Computed values

We ran HLE17 on trigonal V5Nb (space group #164) (-2% uniaxial strain along [0001]) and found that its electronic density of states near the Fermi level (within about 0.2 eV) is 1.834 states/eV per atom.
We ran PBEsol on tetragonal PtCo2Mo (space group #139) and found that its mean atomic volume is 12.6 Å3/atom.
When C6H16Al2Cl4N2 (space group P-1) is calculated with r2SCAN+D3(BJ), the maximum distance from Cl to its first-shell neighbors is 2.117 Å.
We ran PET-OMat-S (machine-learned potential) on trigonal ordered Zr0.5Hf0.5N (space group #156) and found that its mean atomic volume is 11.9 Å3/atom.
We ran MACE-MPA-0 (machine-learned potential) on tetragonal Sn4Au3CuLa2 (space group #115) and found that its heat of formation is -0.58 eV atom⁻¹.
When ullmannite-type BiIrS (-1.2% uniaxial strain along [001]) is calculated with DD-r2SCANH, the computed min. direct gap is 1.578 eV.
We ran r2SCAN on Mn4NiIn5 (space group P4/mmm) and found that its ρ_calc is 7.914 g cm⁻³, its mean nearest-neighbour distance is 2.866 Å, its a is 3.045 Å, its c-axis lattice parameter is 19.29 Å and its avg. NN distance at the In site (12 neighbors) is 2.944 Å.
We ran LDA (VWN) on orthorhombic AuSrGe2 (space group #63) (+2% biaxial strain in the (001) plane) and found that its electronic density of states near the Fermi level (within about 0.2 eV) is 0.364 states/eV per atom.
When rhombohedral BiSb3S3 (space group #166) is calculated with optB88-vdW, the electronic density of states near the Fermi level (within about 0.4 eV) is 0.099 states/eV per atom.
We ran r2SCAN on La2Pd4Al3Si (space group P-4m2) (+1.6% biaxial strain in the (100) plane) and found that its mean atomic volume is 19.7 Å3/atom.
We ran vdW-DF-C09 on orthorhombic AuNi2La2 (space group #65) (-0.8% biaxial strain in the (001) plane) and found that its computed energy gap is 0.00 eV.
When monoclinic Au3Pd2La2 (space group #12) (+1.5% biaxial strain in the (010) plane, other dimensions held) is calculated with PBEsol, the electronic density of states near the Fermi level (within about 0.2 eV) is 0.453 states/eV per atom, the elastic strain energy is 6.321 meV atom⁻¹ and the direction-averaged in-plane stress σ_ip (positive for tension) is 3.163 GPa.
When rhombohedral Zn4Cd2MgTe7 (space group #160) is calculated with PBEsol, the average electron effective mass is 0.08 m₀.
When orthorhombic Al4Cu2Rh (space group #65) (+2% biaxial strain in the (001) plane) is calculated with PET-OMat-S (machine-learned potential), the mean atomic volume is 14.9 Å3/atom.
When tetragonal Al2Cu4Ni (space group #107) is calculated with MACE-MPA-0 (machine-learned potential), the mean atomic volume is 12.7 Å3/atom.
We ran r2SCAN on orthorhombic In2AuPt3Ce4 (space group #38) and found that its heat of formation is -1.01 eV atom⁻¹.
When tetragonal In2Ag2Y (space group #139) is calculated with PET-MAD-S 1.6 (machine-learned potential), the elastic stiffness coefficient c11 is 66.19 GPa, the elastic stiffness coefficient c12 is 87.78 GPa, the elastic stiffness coefficient c13 is 58.64 GPa, the elastic stiffness coefficient c33 is 115.8 GPa and the elastic stiffness coefficient c44 is 24.41 GPa.
When trigonal Sn5C3Ge2 (space group #156) (+2.25% shear strain between [1-100] and [11-20]) is calculated with PBEsol, the computed energy gap is 0.00 eV.
We ran SevenNet-l3i5+D3(BJ) (machine-learned potential) on monoclinic Nb2LaKO6 (space group #12) (remark: without LO-TO splitting) and found that its ω_max(Γ) is 796 cm-1.
We ran r2SCAN+D3(BJ) on C6H14O5 (space group C2) (at 4.5 GPa) and found that its mean atomic volume is 6.5 Å3/atom. Experimentally, C6H14O5 (C2) at ambient pressure has a volume of 7.92 Å³/atom (296 K, diffraction).
When cubic CuTi3 (space group #221) is calculated with vdW-DF-cx, the heat of formation is 0.01 eV atom⁻¹.
We ran GW (G0W0 from r2SCAN) on W3MoO12 (space group I4mm) and found that its computed energy gap is 1.14 eV.
We ran PET-OMat-S (machine-learned potential) on orthorhombic MoNb2Al (space group #71) and found that its mean atomic volume is 17.1 Å3/atom.
We ran rev-vdW-DF2 on monoclinic ZrS3 (space group #11) (-2.25% uniaxial strain along [001]) and found that its reciprocal of the direction-averaged inverse hole effective mass is 0.691 m₀, its elastic strain energy is 1.825 meV atom⁻¹ and its uniaxial stress σ (positive in tension) is -1.182 GPa. Measurements on unstrained ZrS3 (P21/m) find a hole mass of 0.87 m_e (along b, nano-ARPES).